DFT results

hexagonal lithium calcium hydride (LiCaH3) (P63/mmc) by r2SCAN+rVV10 -> computed E_gap 1.16 eV
rhombohedral lithium strontium manganese nitride (Li3SrMnN3) (R-3) by HSE06 hybrid DFT -> computed E_gap 2.67 eV; vs measured: band gap = 1.11 eV (powder, diffuse reflectance)